Within revTPSS, RbSc(SeO3)2 (P63mc) is found to have a calculated band-gap energy of 4.4 eV. Experimentally, it has an optical gap of 4.9 eV (298 K, UV-vis diffuse reflectance).